First-principles data

DFT-r2SCAN gives Hg3SnSe3Te in Amm2 a density of 8.829 g/cm³, a lattice constant a of 4.179 Å, a lattice constant b of 11.66 Å, a lattice constant c of 8.374 Å and a mean distance from the Hg site to its 6 nearest neighbours of 2.955 Å. DFT-r2SCAN predicts that NbCoCu4 in F-43m (+3% biaxial strain in the (001) plane) has a density of 8.856 g/cm³, a mean distance to the nearest neighbour of 2.467 Å, a shortest distance from Nb to its first shell of neighbours of 2.731 Å, a longest distance from Nb to its first shell of neighbours of 2.915 Å and a strain normal to the (001) plane of -2.477 %. DFT-r2SCAN predicts that PdCo₄ in C2/m, no. 12 has a density of 9.675 g/cm³, a mean distance to the nearest neighbour of 2.452 Å, a lattice constant a of 8.445 Å, a lattice constant b of 2.573 Å, a lattice constant c of 6.252 Å and a β of the conventional cell of 120.2 °. DFT-PBEsol gives GdCoGe3 in Pmn21 a density of 8.164 g/cm³, a mean distance to the nearest neighbour of 2.371 Å, a lattice constant a of 5.873 Å, a lattice constant b of 5.453 Å, a lattice constant c of 5.513 Å and a shortest distance from Co to another atom of 2.232 Å. DFT-r2SCAN gives Sr₆ZnGa in Cmmm, no. 65 a density of 3.278 g/cm³, a mean distance to the nearest neighbour of 3.522 Å, a lattice constant a of 7.985 Å, a lattice constant b of 20.83 Å, a lattice constant c of 4.025 Å and a mean distance from the Ga site to its 8 nearest neighbours of 3.360 Å. DFT-r2SCAN predicts that MoSn2 in Fddd has a density of 8.848 g/cm³, a mean distance to the nearest neighbour of 2.832 Å, a lattice constant a of 5.529 Å, a lattice constant b of 9.602 Å, a lattice constant c of 18.86 Å and a mean distance from the Mo site to its 10 nearest neighbours of 2.856 Å. DFT-PBEsol gives L12 Pd₃Au a density of 14.18 g/cm³, a mean distance to the nearest neighbour of 2.775 Å, a lattice constant a of 3.925 Å and a mean distance from the Pd site to its 12 nearest neighbours of 2.775 Å. DFT-r2SCAN gives K₂Ag₂TiS₄ in P2, no. 3 (C222 ordering, 50% unlike pairs) a density of 3.586 g/cm³ and a mean distance to the nearest neighbour of 2.592 Å. DFT-PBEsol predicts that TiTaFeCo in F-43m, no. 216 (-3% isotropic strain within the (001) plane) has a density of 10.94 g/cm³, a mean distance to the nearest neighbour of 2.571 Å, a shortest distance from Ti to its first shell of neighbours of 2.571 Å, a longest distance from Ti to its first shell of neighbours of 2.571 Å and a strain normal to the (001) plane of 4.345 %. DFT-r2SCAN predicts that Ga2GeN in P63/mmc has a density of 6.768 g/cm³, a mean distance to the nearest neighbour of 2.317 Å, a lattice constant a of 3.166 Å, a lattice constant c of 12.78 Å and a mean distance from the Ga site to its 3 nearest neighbours of 2.188 Å. DFT-r2SCAN predicts that Y₂NiPdGe in Imm2, no. 44 has a density of 7.138 g/cm³, a mean distance to the nearest neighbour of 2.646 Å, a lattice constant a of 4.249 Å, a lattice constant b of 8.359 Å, a lattice constant c of 5.444 Å and a mean distance from the Ge site to its 4 nearest neighbours of 2.565 Å. r²SCAN+D3(BJ) predicts that SnBr₂O₃S₂ in P3₁21, no. 152 has a density of 3.775 g/cm³, a mean distance to the nearest neighbour of 1.887 Å, a lattice constant a of 6.760 Å, a lattice constant c of 13.02 Å and a mean distance from the Br site to its first shell of neighbours of 2.476 Å. DFT-r2SCAN predicts that CsIF2 in R-3m has a density of 3.771 g/cm³, a mean distance to the nearest neighbour of 2.333 Å, a lattice constant a of 4.981 Å, a lattice constant c of 18.31 Å and a mean distance from the I site to its 2 nearest neighbours of 2.101 Å. DFT-PBEsol predicts that Eu₃ScPt₄ in P4/mmm, no. 123 has a density of 12.93 g/cm³, a mean distance to the nearest neighbour of 2.942 Å, a lattice constant a of 3.410 Å, a lattice constant c of 14.15 Å and a mean distance from the Eu site to its 14 nearest neighbours of 3.230 Å. r²SCAN+rVV10 predicts that ReMoSe₄ in Cmm2, no. 35 has a density of 7.928 g/cm³, a mean distance to the nearest neighbour of 2.508 Å, a lattice constant a of 3.275 Å, a lattice constant b of 13.33 Å, a lattice constant c of 5.740 Å and a mean distance from the Re site to its 6 nearest neighbours of 2.516 Å. DFT-PBEsol gives Fe₂Co₅Ni₃ in C2/m, no. 12 a density of 9.173 g/cm³, a mean distance to the nearest neighbour of 2.433 Å, a lattice constant a of 7.747 Å, a lattice constant b of 3.501 Å, a lattice constant c of 7.774 Å and a β of the conventional cell of 90.63 °. DFT-r2SCAN gives ZrSnMoO6 in Cm a density of 6.542 g/cm³, a mean distance to the nearest neighbour of 2.065 Å, a lattice constant a of 15.40 Å, a lattice constant b of 3.291 Å, a lattice constant c of 4.164 Å and a β of the conventional cell of 104.9 °. DFT-r2SCAN gives Li2HfF6 in P-31m a density of 5.205 g/cm³, a mean distance to the nearest neighbour of 2.006 Å, a lattice constant a of 4.943 Å, a lattice constant c of 4.620 Å and a mean distance from the Hf site to its 6 nearest neighbours of 2.011 Å. Measurements on Li2HfF6 (P-31m) find a = 4.975, c = 4.645 Å (293 K, diffraction). DFT-HSE06 gives MgBAsO₅ in P3₁21, no. 152 a density of 3.823 g/cm³, a mean distance to the nearest neighbour of 1.616 Å, a lattice constant a of 6.402 Å, a lattice constant c of 6.977 Å and a mean distance from the Mg site to its 10 nearest neighbours of 2.530 Å. DFT-PBEsol gives Co3FePdNi3 in P4mm a density of 9.616 g/cm³, a mean distance to the nearest neighbour of 2.468 Å, a lattice constant a of 2.499 Å, a lattice constant c of 14.24 Å and a mean distance from the Co site to its 12 nearest neighbours of 2.493 Å. DFT-PBEsol predicts that Ge3SbO4F3 in P1 has a density of 4.183 g/cm³, a mean distance to the nearest neighbour of 1.928 Å, a lattice constant a of 3.992 Å, a lattice constant b of 6.826 Å, a lattice constant c of 7.673 Å and a mean distance from the Sb site to its 4 nearest neighbours of 1.955 Å. DFT-r2SCAN gives Ga3Al2N4Sb in Cm a density of 5.451 g/cm³, a mean distance to the nearest neighbour of 2.022 Å, a lattice constant a of 11.30 Å, a lattice constant b of 3.310 Å, a lattice constant c of 8.308 Å and a β of the conventional cell of 120.2 °. DFT-r2SCAN predicts that zinc phosphide (Zn₃P₂) in R-3c, no. 167 has a density of 4.974 g/cm³, a mean distance to the nearest neighbour of 2.365 Å, a lattice constant a of 6.200 Å, a lattice constant c of 15.53 Å and a mean distance from the P site to its 6 nearest neighbours of 2.487 Å. In the lab, Zn3P2 (tetragonal, P42/nmc) shows a density of 4.55 g/cm³ (286 K). DFT-r2SCAN predicts that InGa3AsSb3 in Amm2 has a density of 5.512 g/cm³, a mean distance to the nearest neighbour of 2.583 Å, a lattice constant a of 4.337 Å, a lattice constant b of 8.659 Å, a lattice constant c of 12.26 Å and a mean distance from the Ga site to its 4 nearest neighbours of 2.629 Å.